Computed values

| formula | space group | system | method | result | observed |
|---|---|---|---|---|---|
| La3AlS6 | Pnn2 | - | DFT-r2SCAN | mass per unit volume 4.50 g/cm3; ΔE vs. competing phases 33 meV per atom; cohesive energy of the solid 5.51 eV atom⁻¹ | - |
| La3ZnCl3 | Pm-3m | - | r2SCAN+rVV10 | mass per unit volume 4.69 g/cm3; ΔE vs. competing phases -12 meV per atom; cohesive energy of the solid 4.39 eV atom⁻¹; total density of states (TDOS) at EF 0.22 per eV per atom | - |
| tetragonal thorium dicarbide | P42/mmc | - | DFT-r2SCAN | maximum zone-center phonon frequency without the nonanalytic correction 1528 cm⁻¹; frequency of the lowest-lying optical mode -483 cm⁻¹ | - |
| rock-salt CaSe | Fm-3m | - | PBEsol, quasi-harmonic to first order | PBEsol coefficient of linear thermal expansion (CLTE) at 300 K, averaged over the three axes 14.7 ×10⁻⁶ K⁻¹; average αL (PBEsol, 300–1000 K) 15.3 ×10⁻⁶ K⁻¹; mode-averaged Grüneisen parameter at 300 K calculated with the PBEsol functional 1.45; PBEsol temperature derivative of pressure at constant volume at 300 K 2.26 MPa/K | - |
| Ba5Se3Cl4 | R-3m | - | DFT-HSE06 | theoretical minimum direct energy gap 3.89 eV | - |
| Pd3Si | R-3c | wavelength: 633, thickness: 10 | PBEsol, for the best-conducting or the mean polarisation | energy of the first plasmon for the polarisation of highest conductivity or averaged over polarisations 15.55 eV | - |
| CaHf(BO3)2 | R-3 | - | DFT-r2SCAN | frequency of the strongest IR mode between 770 and 1250 cm⁻¹ 1221 cm⁻¹; IIR of the most intense line in the range 770–1250 cm⁻¹ 6289 km/mol per formula unit; integrated infrared intensity per unit volume over the 770–1250 cm⁻¹ region 56.61 km/mol per Å³ | - |
| CuBO2 delafossite | - | - | DD-r2SCANH with spin-orbit coupling | DD-r2SCANH minimum direct gap minus fundamental gap 0.31 eV | - |
| 1T-germanium(II) iodide | - | - | rev-vdW-DF2 | ΔHf -0.35 eV atom⁻¹ | formation enthalpy = -77.83 kJ/mol (powder, 298 K, solution calorimetry) |
| AgAu2 | I4/mmm | - | DFT-r2SCAN | magnetic moment per atom 0.00 μ_B/atom | - |
| Sb2BrClF4 | Pm | - | r2SCAN+rVV10 | mass per unit volume 4.12 g/cm3; ΔE vs. competing phases 31 meV per atom; cohesive energy of the solid 3.43 eV atom⁻¹ | - |
| Sm3(BO3)S3 | P-1 | - | r2SCAN+rVV10 | frequency of the lowest-lying optical mode 68 cm⁻¹; maximum phonon frequency ω_max at Γ (with NAC) 1344 cm⁻¹; total hyperbolic bandwidth 269 cm⁻¹; lowest polar phonon frequency 88 cm⁻¹ | - |
| Li3FeMoO5 | P-1 | - | r2SCAN+U | theoretical minimum direct energy gap 1.26 eV | - |
| Zn2GaTaN4 | I-4 | - | DFT-HSE06 | theoretical bandgap energy 3.67 eV | - |
| NaCl (common salt) | P63/mmc | - | DFT-r2SCAN | mean atomic volume 26.9 Å^3/atom | NaCl (Fm-3m): volume = 21.99 Å³/atom (293 K, diffraction) |
| YbGaSn | P63/mmc | - | DFT-r2SCAN | mean atomic volume 24.5 Å^3/atom | - |